Calculated properties

DFT-PBEsol predicts that rock-salt LiCl has a static dielectric constant of 11. Experiment gives it a static permittivity of 11.95 (tabulated). DFT-PBE predicts that cubic HfO$_2$ has a static dielectric constant of 39. As measured, HfO2 (Fm-3m) has a static permittivity of 22 (single crystal, 298 K, stabilized with 15% yttria). DFT-PBEsol predicts that 4H-SiC ((0001) biaxial strain, ε = -1.6%) has a static dielectric constant of 10. As measured, unstrained SiC (4H, P63mc) has a static permittivity of 9.66 (300 K). r2SCAN+D4 predicts that Ga1 P1 (space group R$\bar{3}$m, #166) has a static dielectric constant of 12. Experiment gives Ga1 P1 (zinc blende, F-43m) a static permittivity of 11.11 (300 K). DFT-PBE predicts that zinc-blende CdS (space group F-43m) (remark: doubtful) has a static dielectric constant of 10. When CdS (P63mc) is measured, the static permittivity is 9.53 (single crystal, SAW substrate). DFT-PBE gives NaLiSe (space group F-43m) a static dielectric constant of 9. DFT-PBEsol predicts that S5 Ta2 (space group Pmmn, #59) (remark: doubtful) has a static dielectric constant of 15. DFT-PBE predicts that Na2HCl (space group R-3m) (+0.5% biaxial strain in the (10-10) plane) has a static dielectric constant of 10. DFT-PBEsol predicts that InBPSb (space group R3m) (remark: doubtful) has a static dielectric constant of 15. DFT-PBEsol gives Al1 O6 Sc1 Y2 (space group R$\bar{3}$, #148) a static dielectric constant of 25. DFT-PBEsol gives Cu2 Ga1 In1 O4 (space group P$\bar{3}$m1, #164) (remark: doubtful) a static dielectric constant of 10. DFT-PBEsol predicts that layered LiCoO2 (space group R-3m) (remark: doubtful) has a static dielectric constant of 16. DFT-PBEsol predicts that Al3 Ga1 P4 (space group Cm, #8) (same cell size and shape as GaAl$_3$As$_4$) has a static dielectric constant of 12. DFT-PBEsol predicts that tetragonal PbTiO3 (space group P4mm) (-3.6% biaxial strain in the (001) plane) has a static dielectric constant of 33. In experiments on unstrained PbTiO3 (perovskite, P4mm), the static permittivity is 200 (approximate value). DFT-PBEsol predicts that As1 Li3 (space group P6$_3$/mmc, #194) has a static dielectric constant of 12. DFT-PBE predicts that HfZrO4 (space group P-4m2) has a static dielectric constant of 138. Experimentally, Hf0.5Zr0.5O2 (alloy) has a static permittivity of 61 (10 nm film, 1 kHz, zero bias, oxygen-deficient (0.1 s ozone dose), mixed orthorhombic/tetragonal, small-signal capacitance).